Calculated properties

L10 PtV by MEAM (force field) → cell volume per atom 14.0 A^3/atom [experimental value: volume = 14.08 Å³/atom (diffraction)]
Cs₃Bi₂Br₉ (cesium bismuth bromide) (space group P-3m1), (0001) biaxial strain, ε = +1.5% by rev-vdW-DF2 → cell volume per atom 39.9 A^3/atom [experimental value: unstrained Cs3Bi2Br9 (P-3m1): volume = 38.79 Å³/atom (diffraction)]
Hg₂Cd₃S₅ (space group I-4m2) by PET-OMAD-S (machine-learned potential) → cell volume per atom 25.0 A^3/atom
NiCu3 (space group Pm-3m) by SCAN+rVV10 → cell volume per atom 10.9 A^3/atom
Cu2HgSiSe4 (space group I-42m), -1.5% biaxial strain in the (001) plane by PBEsol → cell volume per atom 21.8 A^3/atom
rhombohedral LaFeO3 (space group R-3c), -2% uniaxial strain along [0001] by PET-OMat-S (machine-learned potential) → cell volume per atom 12.4 A^3/atom [experimental value: unstrained LaFeO3 (Pnma): volume = 12.10 Å³/atom (50 K, diffraction)]
Ga₂In₃P₄Sb (space group R3m), (0001) biaxial strain, ε = +1.6% by HSE06 → cell volume per atom 25.8 A^3/atom
BaSc2Zn2 (space group Cmmm) by HSE12s → cell volume per atom 27.8 A^3/atom
FrAg3S2 (space group C2/m) by PBEsol → cell volume per atom 31.0 A^3/atom
Cd₃Mg₂Te₅ (space group R-3m) by r2SCAN → cell volume per atom 27.5 A^3/atom
ZrRh2Zn (space group Fm-3m) by HSE06 → cell volume per atom 15.3 A^3/atom
PbSrC₄N₄S₄ (space group C2) by HSE06 → cell volume per atom 19.6 A^3/atom
SnNb₂Sc₂Ge (space group Imma) by r2SCAN+rVV10 → cell volume per atom 20.2 A^3/atom
Mg₂SrCs₂S₄ (space group C2/m) by PBEsol+D3(BJ) → cell volume per atom 27.4 A^3/atom
chalcopyrite silver gallium selenide by HISS → cell volume per atom 24.7 A^3/atom [experimental value: volume = 24.26 Å³/atom (diffraction)]
L12 SnNi₃ (space group Pm-3m) by r2SCAN+SOC → cell volume per atom 12.5 A^3/atom [experimental value: volume = 13.03 Å³/atom (diffraction)]
In₂ZnAu₂Se₄S (space group Cm) by HSE12s+SOC → cell volume per atom 25.8 A^3/atom
Rb₄SeTe (space group R-3m), (11-20) biaxial strain, ε = -2.4% by HSE06 → cell volume per atom 46.6 A^3/atom
Ga4NSb3 (space group Pmm2) by PBEsol → cell volume per atom 23.2 A^3/atom
AlB₃N₃As (space group Pm) by r2SCAN → cell volume per atom 10.0 A^3/atom
Zn₂KRbAs₂ (space group P-3m1) by PBEsol → cell volume per atom 26.8 A^3/atom
Al₃Au₂ (space group P-3m1) by PET-OMAD-S (machine-learned potential) → cell volume per atom 17.6 A^3/atom
PdCo (space group P4/mmm) by MACE-MPA-0 (machine-learned potential) (remark: not the ground state) → cell volume per atom 13.7 A^3/atom
SnAuPdSc (space group F-43m) by optB86b-vdW → cell volume per atom 18.4 A^3/atom
HfNi2Si2 (space group I4/mmm), -1% uniaxial strain along [001] by MS-B86bl → cell volume per atom 13.3 A^3/atom
Al₃Rh₂ (space group I4/mmm) by mBEEF → cell volume per atom 13.5 A^3/atom
Te₂Se (space group R3m), (0001) biaxial strain, ε = -1.2% by rev-vdW-DF2 → cell volume per atom 30.2 A^3/atom
La₂SrO₂F₄ (space group I4/mmm) by r2SCAN+SOC → cell volume per atom 14.9 A^3/atom
CdCu₂Cl₄ (space group P-42m) by GFN1-xTB (tight binding) → cell volume per atom 23.9 A^3/atom
HgTe (mercury telluride) (space group P4₂/mnm), (001) biaxial strain, ε = +1.5% by r2SCAN → cell volume per atom 38.2 A^3/atom [experimental value: unstrained HgTe (F-43m): volume = 33.85 Å³/atom (diffraction)]
B1 magnesium sulfide by r2SCAN → cell volume per atom 17.5 A^3/atom [experimental value: volume = 17.61 Å³/atom (diffraction)]
Al₂Ga₃PAs₄ (space group R3m) by PBEsol → cell volume per atom 22.2 A^3/atom